## GaB3N2P2 [Imm2], +1.6% biaxial strain in the (010) plane, other dimensions held
PBE0 results
computed smallest direct gap: 3.086 eV

## InGa2P3 [P3m1, trigonal]
PBE+D4 results
computed smallest direct gap: 0.773 eV

## NaAuF4 [I4/mcm, tetragonal], +1% biaxial strain in the (110) plane
PBE0@PBE results
computed smallest direct gap: 4.902 eV

## chalcopyrite CuGaS2 [I-42d, tetragonal]
DFT-PBEsol results
computed smallest direct gap: 0.841 eV
measured: band gap 2.48 eV (chalcopyrite, polycrystal, 300 K, direct, photoacoustic spectroscopy)

## SiGe [Imm2, orthorhombic], +1% biaxial strain in the (010) plane, other dimensions held
DFT-r2SCAN results
computed smallest direct gap: 0.624 eV

## Ba2In2O5 [Ima2, orthorhombic], -2.25% uniaxial strain along [100]
DFT-PBEsol results
computed smallest direct gap: 1.029 eV
measured: Ba2In2O5 (Ima2): optical gap 2.94 eV (at an unstated temperature, by diffuse reflectance spectroscopy, on a polycrystal)

## Si5Ge3 [P-43m, cubic], +2.4% biaxial strain in the (111) plane, other dimensions held
GW (G0W0 from PBE) results
computed smallest direct gap: 0.844 eV

## BaMgTe2O7 [Ama2, orthorhombic], +3% uniaxial strain along [100]
HSE06@PBE results
computed smallest direct gap: 3.693 eV

## SiAsCl [Ima2, orthorhombic], at 1 GPa
r2SCAN+D3(BJ) results
computed smallest direct gap: 1.199 eV

## Cd2SSe [P3m1, trigonal]
PBE+D3 results
computed smallest direct gap: 0.758 eV

## Rb2ZrCl6 [Fm-3m, cubic], on the lattice of Cs2ZrCl6
HSE06@PBE results
computed smallest direct gap: 5.397 eV

## SnSi2 [I-4m2, tetragonal], -1.6% biaxial strain in the (110) plane
DFT-HSE06 results
computed smallest direct gap: 0.753 eV

## wurtzite AlN, at 9 GPa
GW (G0W0 from PBEsol) results
computed smallest direct gap: 6.019 eV
measured: AlN (2H, P63mc) at ambient pressure: band gap 6.2 eV (direct)

## Li2TaNbO6 [R-3, rhombohedral], -2% biaxial strain in the (0001) plane
PBE0@PBE results
computed smallest direct gap: 5.694 eV

## WMo3S3Te5 [Pm, monoclinic], at 2 GPa
GLLB-SC results
computed smallest direct gap: 1.239 eV

## Ta2O5 [C2/m, monoclinic]
PBE0 results
computed smallest direct gap: 5.515 eV
measured: Ta2O5 (Amm2): band gap 4.0 eV (powder, diffuse reflectance)

## ZrTiS3Se [P3m1, trigonal]
r2SCAN+rVV10 results
computed smallest direct gap: 0.435 eV

## InAl2BP4 [P3m1, trigonal], +1.5% uniaxial strain along [0001], other dimensions held
MS2 results
computed smallest direct gap: 0.666 eV

## tetragonal BaTiO3 [P4mm], at 8 GPa
GW (G0W0 from PBE) results
computed smallest direct gap: 3.421 eV
measured: BaTiO3 (tetragonal, P4mm) at ambient pressure: smallest direct gap 3.13 eV (single crystal, 298 K, from k^2 extrapolation, optical absorption edge)

## YSc2InN4 [P2/m], +1% uniaxial strain along [001], other dimensions held
DFT-r2SCAN results
computed smallest direct gap: 1.202 eV

## PbSiCl6 [P312, trigonal]
DFT-r2SCAN results
computed smallest direct gap: 4.055 eV

## h-BN
DFT-HSE06 results
computed smallest direct gap: 4.819 eV
measured: BN (hexagonal (layered), P63/mmc): smallest direct gap 6.42 eV (film, 300 K, photocurrent excitation spectroscopy)

## GaB2N2P [P3m1, trigonal], at 15 GPa
DFT-PBEsol results
computed smallest direct gap: 1.448 eV

## Al4P3As [Cm], -3.6% uniaxial strain along [010]
DFT-PBEsol results
computed smallest direct gap: 1.298 eV